First-principles data

Hf₇V (P6̄m2, No. 187), -1% biaxial strain in the (0001) plane by PET-OMAD-S (machine-learned potential) => volume per atom 20.4 Å3/atom
CoCuSi₂ (Pmn2₁, No. 31) by GGA-PBE => unit cell dimension a 3.419 Å, b-axis length 5.172 Å, c-axis lattice parameter 5.662 Å, calculated density 5.926 g/cm³, mean nearest-neighbour distance 2.291 Å, minimum first-shell coordination distance d_min of Cu 2.278 Å
Cs₂SnBrClI₄ (I4mm, No. 107), +3% biaxial strain in the (001) plane, other dimensions held by MS2 (remark: doubtful) => harmonic mean of the directional hole effective masses 1.028 m0
Na₂CuBr₃ (P3̄m1, No. 164) by GGA-PBEsol => computed band-gap energy 1.37 eV
chalcopyrite ZnGeAs2 (I-42d) by r²SCAN => volume per atom 22.5 Å3/atom; vs experiment: volume 22.40 Å³/atom (diffraction)
Ta₂Zr₃CN₄ (Amm2, No. 38) by PET-OMat-S (machine-learned potential) => bulk modulus 248 GPa
PtPd3Si4 (P4mm) by GGA-PBEsol (remark: doubtful: it includes the strain energy of another functional's geometry) => E_f -0.59 eV per atom
MgCoF₄ (Cmmm, No. 65) by revTPSS => max. atomic spin moment m_s 2.707 μB
Ca₃BN₃ (P4/mmm, No. 123), +1.5% uniaxial strain along [100] by PET-OMat-S (machine-learned potential) => strain-induced change in total energy 1.375 meV per atom, uniaxial normal stress (compression negative) 2.038 GPa
HfTa₃C₄ (Pm3̄m, No. 221) by GGA-PBE (remark: without LO-TO splitting) => highest phonon wavenumber at q = 0 (without LO–TO splitting) 657 1/cm
Ti2CoSi (F-43m) by DFT-LDA => max. atomic spin moment m_s 1.228 μB
magnetite (Fe₃O₄), +2.4% biaxial strain in the (001) plane, other dimensions held by GGA-PBE (remark: not the ground state) => mean nearest-neighbour distance 2.004 Å, minimum first-shell coordination distance d_min of Fe 1.970 Å, longest Fe bond length in the first coordination shell 2.120 Å
FeC2N2Te2 (C2/m) by rev-vdW-DF2 => computed band-gap energy 0.66 eV
TiNbAlC (P6₃mc, No. 186) by GGA-PBE => E_f -0.69 eV per atom
NaLiS₂ (P3m1, No. 156), P3m1 order with 75% unlike pairs by MACE-MPA-0 (machine-learned potential) => E_f -0.86 eV per atom
Sr₃LaV₂O₉ (P6₃/mmc, No. 194) by PBE+U => max. atomic spin moment m_s 0.480 μB
La₂Co₂I (P6̄m2, No. 187) by BLYP => DOS near E_F (about ±0.2 eV) 0.720 states/eV per atom
periclase (MgO) by rigid-ion Morse (force field) => volume per atom 9.5 Å3/atom; vs experiment: volume 9.34 Å³/atom (diffraction)
Ge₂Si (P3m1, No. 156), -1% uniaxial strain along [11-20] by GFN1-xTB (tight binding) => volume per atom 23.4 Å3/atom
WMoSe₂Te₂ (Cm, No. 8), -2.4% uniaxial strain along [010] by DFT-LDA => conduction-band effective mass 0.49 m0
TlInTe₅ (I4̄, No. 82), I-4 order with 100% unlike pairs by MACE-MPA-0 (machine-learned potential) => volume per atom 36.1 Å3/atom
Fe₂PdMn (P3m1, No. 156), -1% biaxial strain in the (0001) plane by rVV10 (remark: not the ground state; doubtful) => magnetic moment per atom 0.48 μB per atom
cubic Pt₃Al, +1.6% biaxial strain in the (001) plane, other dimensions held by PET-OMat-S (machine-learned potential) => strain-induced change in total energy 10.52 meV per atom, half-trace of the in-plane stress tensor (compression negative) 6.506 GPa
half-Heusler TiCoSb, -3% biaxial strain in the (111) plane, other dimensions held by GGA-PBEsol (remark: without LO-TO splitting) => highest phonon wavenumber at q = 0 (without LO–TO splitting) 300 1/cm; vs experiment: unstrained TiCoSb (half-Heusler, F-43m): highest zone-centre phonon 264 cm⁻¹ (300 K, Raman spectroscopy)